rhombohedral scandium indium oxide ScIn$_{3}$O$_{6}$ in R3, no. 146, lanthanum atom occupying an indium lattice site ($\mathrm{La_{In}}$) (site 1 of 3), 1 out of 9 by HSEsol => calculated widest gap in the density of states around E$_{F}$ 3.271 eV, calculated E$_{gap}$ (HOMO-LUMO) 3.271 eV
marcasite-type RuAs2 in Pnnm, Ir substituting for Ru, 1 in 8 by HSE06 hybrid DFT => calculated widest gap in the density of states around E$_{F}$ 0.731 eV, calculated E$_{gap}$ (HOMO-LUMO) 0.000 eV [lab value: undoped RuAs2 (Pnnm): band gap = 0.69 eV (powder, temperature-dependent resistivity)]
hexagonal InTe (indium monotelluride) in P6$_{3}$/mmc, no. 194, phosphorus atom occupying a tellurium lattice site ($\mathrm{P_{Te}}$), 1 out of 16 by HSEsol => calculated widest gap in the density of states around E$_{F}$ 0.606 eV, calculated E$_{gap}$ (HOMO-LUMO) 0.000 eV [lab value: InTe (P63/mmc): band gap = 2.1 eV (film, 1 layer, scanning tunnelling spectroscopy)]
trigonal indium gallium phosphide In$_{2}$GaP$_{3}$ in P3m1, no. 156 by PBEsol0 => calculated widest gap in the density of states around E$_{F}$ 2.068 eV, calculated E$_{gap}$ (HOMO-LUMO) 2.068 eV
monoclinic GeSi$_{5}$ in C2/m, no. 12, arsenic atom occupying a silicon lattice site ($\mathrm{As_{Si}}$) (site 4 of 5), doped with 10% arsenic by GFN1-xTB (tight binding) => calculated widest gap in the density of states around E$_{F}$ 0.203 eV, calculated E$_{gap}$ (HOMO-LUMO) 0.000 eV
perovskite KMgF3 in Pm-3m, neutral K vacancy, 40-atom cell by DFT-LDA => calculated widest gap in the density of states around E$_{F}$ 7.375 eV, calculated E$_{gap}$ (HOMO-LUMO) 0.000 eV
ZnTe in I-4m2, neutral Zn vacancy, under -1% of biaxial strain in the (001) plane, 32-atom cell by PBE0 (remark: doubtful: differences from other cells or methods may come from unequal k-meshes, smearings or other settings) => calculated widest gap in the density of states around E$_{F}$ 1.636 eV, calculated E$_{gap}$ (HOMO-LUMO) 0.596 eV, total magnetization of the cell 2 μ_B, largest local magnetic moment (spin contribution) 0.168 μ_B [lab value: undoped ZnTe (F-43m): band gap = 2.3 eV (300 K)]
rhombohedral ordered MgSn$_{0.5}$Ge$_{0.5}$O$_{3}$ in R3, no. 146, neutral tin on the germanium site ($\mathrm{Sn_{Ge}}$), 40 atoms per supercell by HSE06@PBE => calculated widest gap in the density of states around E$_{F}$ 4.605 eV, calculated E$_{gap}$ (HOMO-LUMO) 4.605 eV
rhombohedral ordered In$_{0.5}$Al$_{0.5}$P$_{0.5}$As$_{0.5}$ in R3m, no. 160, neutral arsenic self-interstitial ($\mathrm{As_{i}}$), 28 atoms per supercell by rSCAN => calculated widest gap in the density of states around E$_{F}$ 0.637 eV, calculated E$_{gap}$ (HOMO-LUMO) 0.242 eV
Ba2HfZrO6 in P4/mmm, F substituting for O (next to 2 Zr), 1 in 18 by r2SCAN meta-GGA => calculated widest gap in the density of states around E$_{F}$ 3.784 eV, calculated E$_{gap}$ (HOMO-LUMO) 0.000 eV
cubic lithium bismuthide, neutral lithium vacancy ($\mathrm{V_{Li}}$) (next to 4 Bi and 4 Li), 32 atoms per supercell by PBEsol0 => calculated widest gap in the density of states around E$_{F}$ 0.866 eV, calculated E$_{gap}$ (HOMO-LUMO) 0.000 eV [lab value: undoped Li3Bi (Fm-3m): band gap = 0.7 eV (thermal gap)]
trigonal ordered In$_{0.75}$Ga$_{0.25}$Te$_{0.5}$Se$_{0.5}$ in P3m1, no. 156, neutral gallium vacancy ($\mathrm{V_{Ga}}$), 32 atoms per supercell by r²SCAN+D3(BJ) (remark: doubtful) => calculated widest gap in the density of states around E$_{F}$ 0.272 eV